First-principles data

At the PET-OMat-S (machine-learned potential) level, orthorhombic HfZrNb₃N₅ (space group Imm2, #44) shows a lowest optical phonon at the zone centre (negative if imaginary) of -154.6 cm⁻¹.
According to PBEsol, monoclinic Mo₄HgPb (space group C2/m, #12) (at a pressure of 12 GPa) has a density of states at the Fermi level of 0.686 states/eV per atom.
According to HSE06+D4, trigonal SiO₂ (space group P3₁21, #152) (under biaxial strain of +3.6% in the (0001) plane, other dimensions fixed) has a calculated band gap of 7.60 eV. Measurements on unstrained SiO2 (quartz, P3121) find a band gap of 9.0 eV (approximate).
According to TPSS, rhombohedral double perovskite Ba₂BiTaO₆ (remark: doubtful: it includes the strain energy of another functional's geometry) has an energy relative to the C2/m structure of 0.46 meV/atom.
According to r2SCAN+D3(BJ)-ATM, tetragonal Zn₂SSe (space group P4̄m2, #115) has a volume of 20.9 Å³ per atom.
At the rev-vdW-DF2 level, orthorhombic WO₂F₂ (space group Pmc2₁, #26) (-1% equibiaxial strain in (100)) shows a lattice constant a of 6.546 Å, a lattice constant b of 3.847 Å, a lattice constant c of 7.626 Å, a density of 4.389 g/cm³, a mean distance to the nearest neighbour of 1.822 Å and a shortest distance from W to its first shell of neighbours of 1.780 Å.
According to PBE+U, CdFeNbO5 (space group C2/c) has a largest spin moment on one atom of 4.220 μB.
According to GFN1-xTB (tight binding), wurtzite CuI has a volume of 29.7 Å³ per atom. Experimentally, CuI (P63mc) has a volume of 28.51 Å³/atom (diffraction).
At the PBE level, tetragonal YCoGa₅ (space group P4/mmm, #123) (+3% equibiaxial strain in (001)) shows a volume of 18.2 Å³ per atom.
At the r2SCAN level, RuNi (space group R-3m) (+1% biaxial strain in the (0001) plane) shows a volume of 12.4 Å³ per atom.
At the r2SCAN level, zinc-blende AlP (space group F-43m) (+1.6% biaxial strain in the (001) plane, other dimensions held) shows a calculated band gap of 1.87 eV. In experiments on unstrained AlP (F-43m), the band gap is 2.45 eV (300 K, indirect).
At the PW91 level, monoclinic Ti₂ZrMoSi₄ (space group Pm, #6) (-3% strain along [001], no Poisson relaxation) shows a density of states within about 0.2 eV of the Fermi level of 0.557 states/eV per atom.
At the PBE+U level, cubic Ca₂NiMoO₆ (space group Fm3̄m, #225) shows a lattice constant a of 7.823 Å.
At the r2SCAN level, tetragonal Na₂La₂Si₃O₁₀ (space group I4/mmm, #139) (-1.6% equibiaxial strain in (001)) shows a mean electron mass of 1.13 electron masses.
According to r2SCAN, InAlPSb (space group P3m1) (remark: without LO-TO splitting) has a top optical phonon of 409 cm⁻¹.
At the PBE level, zinc-blende InN shows a volume of 16.3 Å³ per atom. Experimentally, InN (P63mc) has a volume of 15.39 Å³/atom (diffraction).
According to PET-OMat-S (machine-learned potential), tetragonal NbP (space group I4₁md, #109) (+1% equibiaxial strain in (001)) has a volume of 16.3 Å³ per atom.
At the PBE+D3(BJ) level, WMo2S6 (space group P3m1) (-2% uniaxial strain along [11-20]) shows a volume of 17.0 Å³ per atom.
According to r2SCAN, monoclinic Mg₄ZrSnO₈ (space group P2/m, #10) has a lattice constant a of 5.139 Å, a lattice constant b of 3.092 Å, a lattice constant c of 9.915 Å, a density of 4.587 g/cm³, a mean distance to the nearest neighbour of 2.030 Å and a β of the conventional cell of 90.44 °.
At the SevenNet-l3i5 (machine-learned potential) level, hexagonal RbYMn₂O₆ (space group P6̄m2, #187) shows a lowest optical phonon at the zone centre (negative if imaginary) of -279.9 cm⁻¹.
According to SCAN, hexagonal MgRh₆P₄ (space group P6̄m2, #187) (+2% equibiaxial strain in (0001)) has a density of states within about 0.4 eV of the Fermi level of 0.432 states/eV per atom.
At the PET-OMat-S (machine-learned potential) level, monoclinic W₃Mo₅N₈ (space group C2/m, #12) (+1% [001] uniaxial strain) shows a volume of 10.2 Å³ per atom.
At the LDA level, tetragonal Ba₂RuTaO₆ (space group P4/mmm, #123) shows a density of 8.497 g/cm³, a mean distance to the nearest neighbour of 2.128 Å, a lattice constant a of 4.007 Å and a mean distance from the Ru site to its 6 nearest neighbours of 2.011 Å.
At the r2SCAN level, tetragonal W₂AuAl₅ (space group P4/mmm, #123) (+1.5% equibiaxial strain in (001)) (remark: doubtful) shows a density of states within about 0.2 eV of the Fermi level of 0.148 states/eV per atom.
At the revPBE+D3(BJ) level, wurtzite AlN (space group P63mc) (+1% biaxial strain in the (10-10) plane) shows a calculated band gap of 4.52 eV. In experiments on unstrained AlN (P63mc), the band gap is 6.28 eV.
According to PBE, rhombohedral GaIn₃O₆ (space group R3, #146) has a volume of 12.4 Å³ per atom.
According to LAK, shandite-type Ni₃Sn₂S₂ (space group R3̄m, #166) (at a pressure of 10 GPa) has a density of states within about 0.2 eV of the Fermi level of 0.353 states/eV per atom.
According to PBEsol, tetragonal KLaRu₂O₆ (space group P4/mmm, #123) (sheared by +3.6% between the [110] and [001] axes) (remark: doubtful) has a net moment of 0.06 μB per atom.
At the PBEsol level, MgZnO2 (space group R3m) shows a lowest optical phonon at the zone centre (negative if imaginary) of 117.1 cm⁻¹.
At the rev-vdW-DF2 level, hexagonal WC₂ (space group P6₂22, #180) shows a calculated band gap of 0.00 eV.
At the PBE level, orthorhombic W₂MoSi₆ (space group C222, #21) shows a volume of 13.6 Å³ per atom.
According to r2SCAN, trigonal Ga₂AlNAs₂ (space group P3m1, #156) has a lowest optical phonon at the zone centre (negative if imaginary) of 58.96 cm⁻¹.